Calculated properties

With PBE+U, we obtain for RbCu2VS4 (space group Ama2, no. 40) a computed band gap of 1.2 eV. Experiment gives it a band gap of 1.45 eV (optical measurement).
With LC-ωPBE, we obtain for γ-Si3N4 (space group Fd-3m, no. 227) (r2SCAN-optimized structure) a computed band gap of 10.2 eV. Measurements on Si3N4 (Fd-3m) find a band gap of 4.8 eV (c (cubic)).
With HSE06, we obtain for tetragonal CsAuCl3 perovskite (space group I4/mmm) a computed band gap of 1.9 eV.
With revPBE+D3, we obtain for Cs2AgVS4 (space group Fddd) a computed band gap of 1.4 eV.
Calculations on K3B6O10Br (space group R3m, no. 160) (r2SCAN-optimized structure) with HISS yield a computed band gap of 7.3 eV.
Calculations on Pb4Ga4GeS12 (space group P-42_1c, no. 114) (r2SCAN-optimized structure) with PBE0 yield a computed band gap of 3.8 eV. When Pb4Ga4GeS12 (P-421c) is measured, the band gap is 2.35 eV (tetragonal, approximate).
Calculations on wolframite-type InTaO4 (r2SCAN-optimized structure) with G0W0@r²SCAN yield a computed band gap of 5.7 eV.
Calculations on Re4Si7 (space group Cm) with r2SCAN yield a computed band gap of 0.0 eV. Experimentally, ReSi1.75 (alloy, triclinic, P1) has a band gap of 0.12 eV (298 K, indirect, optical measurements).